stannite-type CZTSe | PET-MAD-S 1.6 (machine-learned potential) | volume per atom 23.2 Å3/atom [expt.: volume 22.93 Å³/atom (diffraction)]
Ge2S3Te in Pmn21, lattice fixed to that of Sn2S3Te | rVV10 | lowest optical-branch frequency at the BZ center (negative for an imaginary mode) -81.96 1/cm